Calculated properties

ordered GeS0.2Se0.2Te0.6 in Cm, -1% biaxial strain in the (001) plane / DFT (PBEsol) (remark: without LO-TO splitting) / top zone-centre optical mode 230 cm-1
platinum digermanide (PtGe2) in Pnnm, +2% biaxial strain in the (001) plane, other dimensions held / PET-OMAD-S (machine-learned potential) (remark: without LO-TO splitting) / top zone-centre optical mode 220 cm-1
ordered Hg0.5Zn0.5S0.5Se0.5 in P3m1, +2% biaxial strain in the (0001) plane / DFT (PBEsol) (remark: without LO-TO splitting) / top zone-centre optical mode 266 cm-1
Na2SrSbF in P4/mmm / DFT (PBEsol) (remark: without LO-TO splitting) / top zone-centre optical mode 220 cm-1
chalcopyrite AgTlSe2 in I-42d / DFT-LDA (remark: without LO-TO splitting) / top zone-centre optical mode 188 cm-1
CsAcSeTe in R3m, -0.8% uniaxial strain along [0001] / r2SCAN meta-GGA (remark: without LO-TO splitting) / top zone-centre optical mode 130 cm-1
NbAu2 in Immm / PET-MAD-S 1.6 (machine-learned potential) (remark: without LO-TO splitting) / top zone-centre optical mode 183 cm-1
lead dioxide (PbO2) in I41/amd, -1.5% biaxial strain in the (100) plane / DFT (PBEsol) (remark: without LO-TO splitting) / top zone-centre optical mode 643 cm-1 [measured: unstrained PbO2 (P42/mnm): highest zone-centre phonon = 653 cm⁻¹ (Raman)]
ordered ZnSnS1.5Se0.5 in Cm / r2SCAN meta-GGA (remark: doubtful: it relaxed to a cell whose proportions differ from the given one's by over 8%; without LO-TO splitting) / top zone-centre optical mode 366 cm-1
Ba-Ga compound Ba2Ga in I4/mmm / DFT (PBEsol) (remark: without LO-TO splitting) / top zone-centre optical mode 108 cm-1
Sc6Sn2O in Fm-3m / HSE06 hybrid DFT (remark: without LO-TO splitting) / top zone-centre optical mode 374 cm-1
Sc4Sb3Se in Pm-3m / PET-OMAD-S (machine-learned potential) (remark: without LO-TO splitting) / top zone-centre optical mode 241 cm-1
Lu2OSeF2 in R-3m, -2% biaxial strain in the (11-20) plane / r2SCAN meta-GGA (remark: without LO-TO splitting) / top zone-centre optical mode 563 cm-1
Zn-Sn compound Zn2Sn in Fm-3m / DFT-LDA (remark: without LO-TO splitting) / top zone-centre optical mode 152 cm-1
Ca-Pd-In compound Ca2Pd3In in R-3m / r2SCAN meta-GGA (remark: without LO-TO splitting) / top zone-centre optical mode 236 cm-1
K3H2Br in P-3m1 / DFT (PBEsol) (remark: without LO-TO splitting) / top zone-centre optical mode 695 cm-1